Simulation summary

At the GFN1-xTB (tight binding) level, In3Ga2AlN6 (Cm) shows an average volume per atom of 14.9 A^3/atom.

According to DFT (r2SCAN), Sc6C5N (C2/m) has an average volume per atom of 12.6 A^3/atom.

At the DFT (PBEsol) level, ZrVTe8 (P422) (+0.5% [110] uniaxial strain) shows an average volume per atom of 28.6 A^3/atom.

At the DFT (PBEsol) level, ScNb3 (P2/m) shows an average volume per atom of 18.3 A^3/atom.

At the DFT (PBE) level, CdZn3S4 (Cm) (at 12 GPa) shows an average volume per atom of 18.8 A^3/atom.

According to GFN1-xTB (tight binding), fcc Sn (-2.4% [111] uniaxial strain) has an average volume per atom of 19.9 A^3/atom. When unstrained Sn (I41/amd) is measured, the volume is 27.05 Å³/atom (diffraction).

At the DFT (PBEsol) level, Nb3MoCrN5 (P3m1) (9 GPa) shows an average volume per atom of 9.7 A^3/atom.

At the revPBE+D3(BJ) level, InAlPAs (P3m1) (-2.4% biaxial strain in the (0001) plane) shows an average volume per atom of 22.8 A^3/atom.